Simulation summary

Compound; Space group; Method; Result; measured
Li4Nb3O12Ta; R3, rhombohedral; LDA; hole effective mass m_h* harmonically averaged over directions 2.181 m₀; -
LiMgN (lithium magnesium nitride); P42/mmc, tetragonal; HSE06@PBE; calculated electronic band gap 3.29 eV; LiMgN (alloy, Fm-3m): band gap 3.3 eV